{"compound": "CdZn₄S₄Te", "space_group": "R3m", "method": "r2SCAN+rVV10", "computed band gap [eV]": 0.59}
{"compound": "Ag3Cu", "space_group": "I4/mmm", "system": "on the lattice of Pd3Cu", "method": "r2SCAN", "mean distance to the nearest neighbour [Å]": 2.698, "mean distance from the Ag site to its 12 nearest neighbours [Å]": 2.715}
{"compound": "Au₂CuZn₄", "space_group": "R3̄m", "method": "r2SCAN+SOC", "formation energy [eV/atom]": -0.19}
{"compound": "MoAl₃", "space_group": "P4/mmm", "method": "PET-OMat-S (machine-learned potential)", "formation energy [eV/atom]": -0.02}
{"compound": "RbKO", "space_group": "P42/mmc", "method": "HSE06", "computed smallest direct gap [eV]": 2.850}
{"compound": "BaMg2SbBi", "space_group": "Cm", "method": "HSE06", "computed band gap [eV]": 1.25}
{"compound": "Zr2PdAl3", "space_group": "R-3m", "method": "r2SCAN", "volume [Å³/atom]": 17.3}
{"compound": "MgTiZn₂", "space_group": "Fm3̄m", "method": "PBEsol", "remark": "without LO-TO splitting", "highest zone-center phonon [cm-1]": 275}
{"compound": "Ca₂Rh₃Al", "space_group": "R3̄m", "method": "LAK", "density of states within about 0.2 eV of the Fermi level [states/eV per atom]": 0.439}
{"compound": "AgSn₂Te₃", "space_group": "Immm", "system": "uniaxially strained by +3% along [010], zero transverse strain", "method": "HSE03", "computed band gap [eV]": 0.00}
{"compound": "super-Cmcm InSb", "system": "uniaxially strained by +1.2% along [001]", "method": "PBEsol", "volume [Å³/atom]": 27.2, "experiment": "unstrained InSb (F-43m): volume 33.85 Å³/atom (diffraction)"}
{"compound": "Sc6AlGaSi4", "space_group": "C2/m", "method": "r2SCAN", "shortest distance from Al to its first shell of neighbours [Å]": 2.694, "longest distance from Al to its first shell of neighbours [Å]": 2.799}
{"compound": "Li₂SnSSe₂", "space_group": "Imm2", "method": "rev-vdW-DF2", "electron effective mass [m_e]": 0.28}
{"compound": "Y₄N₃", "space_group": "Pm3̄m", "method": "LAK", "density of states within about 0.2 eV of the Fermi level [states/eV per atom]": 0.399}
{"compound": "Ti₃ZrC₄", "space_group": "P6̄m2", "system": "fixed Hf₃ZrC₄ cell", "method": "PBEsol+DMFT", "computed band gap [eV]": 0.00}
{"compound": "RbBa2O6At", "space_group": "R-3", "method": "EV93", "computed band gap [eV]": 1.75}